formula & space group & functional & volume [Å³ per atom] & measured \\
\hline
MnCuRbTe2 & #22 & PBEsol & 27.6 & - \\
Ga7FeN & I4mm & SevenNet-0 (machine-learned potential) & 14.9 & - \\
zinc metasilicate & #62 & rigid-ion Morse (force field) & 8.6 & ZnSiO3 (C2/c): volume 11.05 Å³/atom (diffraction) \\
Na2CdSiSe3S & Cm & AM05 & 23.2 & - \\
ordered Sr0.5Ca0.5S2 & #125 & HSE06 & 22.4 & - \\
MoTaSe3Te & #8 & r2SCAN+D3(BJ) & 22.7 & - \\
SnTa8 & #139 & PBEsol & 18.1 & - \\
Nb2ZrN & #129 & r2SCAN & 15.4 & - \\